Calculated properties

crystal  lab value  method  theoretical minimum direct energy gap [eV]  calculated density [g/cm^3]  decomposition energy (negative if stable) [meV per atom]
alpha-Al<sub>4</sub>SiC<sub>4</sub>  smallest direct gap = 3.2 eV (hexagonal wurtzite-type Al4SiC4, phase modulated spectroscopic ellipsometry), density = 3.03 g/cm³ (hexagonal)  HSE06  2.67  3.05  51